PET-OMAD-S (machine-learned potential) gives trigonal Ta2NbCN2 (P3m1) a C44 of 161.7 GPa, a νH of 0.250, a polycrystalline longitudinal elastic wave velocity vl of 6.497 km/s, a polycrystalline shear wave velocity of 3.753 km/s and an elastic Debye temperature θD of 560.1 K.
PBEsol predicts that monoclinic BiSbS3 (C2) ((001) biaxial strain, ε = +1%) has a harmonic average of the effective mass of holes over crystal directions of 0.655 m0, an elastic strain energy of 0.516 meV per atom and an average of the two in-plane principal stresses (tension taken as positive) of 0.395 GPa.
PBE predicts that Ag5PS4Cl2 (Amm2) (+0.8% biaxial strain in the (010) plane) has an average volume per atom of 22.3 Å³ per atom. As measured, unstrained Ag5PS4Cl2 (Amm2) has a volume of 21.53 Å³/atom (diffraction).
LDA gives a 2D sheet of TiSnSSe3 (+2% uniaxial strain along the shortest lattice vector) an electron work function of 5.65 eV.
PBE gives hexagonal AlVO4 (P63mc) (at the lattice parameters of AlPO4) a calculated energy gap of 3.93 eV.
PBEsol predicts that trigonal Pb2GeSiO8 (P3) has a formation energy from the elements of -1.37 eV per atom.
revTPSS gives monoclinic RbGeBrI2 (Cm) a calculated energy gap of 0.82 eV.
HSE06@PBE gives Ga2AlN3 (Cm) a calculated energy gap of 3.66 eV. Measurements on Ga2AlN3 (alloy, P63mc) find a band gap of 4.09 eV (film, photoluminescence peak).
revPBE+D3(BJ) predicts that tetragonal ordered Ge0.5Si0.5O2 (I41md) (uniaxially strained by -1% along [110]) has a harmonic average of the effective mass of holes over crystal directions of 1.347 m0.
optB88-vdW predicts that rhombohedral TaAsCl (R3m) (at p = 1 GPa) has an average volume per atom of 19.8 Å³ per atom.
TPSS gives GeSi3O8 (P321) a calculated energy gap of 5.15 eV.
LDA gives tetragonal Sr2HfTiO6 (P4/mmm) (at p = 4 GPa) an average volume per atom of 12.2 Å³ per atom.
PBE+D3 gives zinc blende HgSe (F-43m) ((001) biaxial strain, ε = +4.5%) (remark: without LO-TO splitting) a maximum zone-center phonon frequency (no LO-TO splitting) of 126 1/cm. In the lab, unstrained HgSe (F-43m) shows a highest zone-centre phonon of 132 cm⁻¹ (far-infrared reflectivity).
r²SCAN+rVV10 gives Pb6C5Ge (P3m1) (remark: doubtful: it includes the strain energy of another functional's geometry) a formation energy from the elements of 1.29 eV per atom.
MS2 gives monoclinic ordered Sn0.125Ge0.125Si0.75 (Cm) (ordered Cm structure with 50% unlike-atom pairs) (remark: doubtful: it includes the strain energy of another functional's geometry) a total energy with respect to the P-42m-ordered phase of -4.383 meV per atom.
PBE gives La2V3Ni9As7 (P-6) a net spin moment of 0.00 μ_B/atom.
PBE predicts that ilmenite-type MgGeO3 has a mass per unit volume of 4.777 g/cc, a mean distance to the closest neighbouring atom of 1.920 Å, an a of 5.010 Å, a cell length c of 13.91 Å and an average of the 3 shortest interatomic distances from the Ge site of 1.890 Å. In experiments on it, the density is 4.97 g/cm³ (ilmenite) and a = 4.936, c = 13.76 Å (ilmenite).
LDA gives monoclinic CoNiO2 (P2/m) ((001) biaxial strain, ε = +1.2%) (remark: doubtful) a DOS near EF (about ±0.4 eV) of 0.999 states/eV per atom.
PBE predicts that orthorhombic MnPd2Bi (Pmma) has a net spin moment of 0.00 μ_B/atom.
HSE06@PBE predicts that YLuO3 (I4/mcm) has a calculated direct gap Eg,dir of 4.657 eV.
MACE-MPA-0 (machine-learned potential) gives monoclinic TaNb3As2N2 (Cm) (remark: doubtful: it relaxed to a cell whose proportions differ from the given one's by over 8%) a formation energy from the elements of -0.56 eV per atom.
MACE-MPA-0 (machine-learned potential) predicts that triclinic GaSiGe2 (P1) (ordered P1 structure with 62% unlike-atom pairs) has an average volume per atom of 18.3 Å³ per atom.
r²SCAN+rVV10 predicts that tetragonal CuO (P4/nmm) has a DOS near EF (about ±0.2 eV) of 0.483 states/eV per atom and a ⟨vF⟩ of 4.957 10⁵ m/s.
PBE+D3(BJ) gives trigonal PtPb2 (P-3m1) a DOS near EF (about ±0.2 eV) of 0.457 states/eV per atom, a ⟨vF⟩ of 9.677 10⁵ m/s, a GH of 13.70 GPa, an E_VRH of 37.71 GPa, a C11 of 63.69 GPa and a C12 of 34.84 GPa.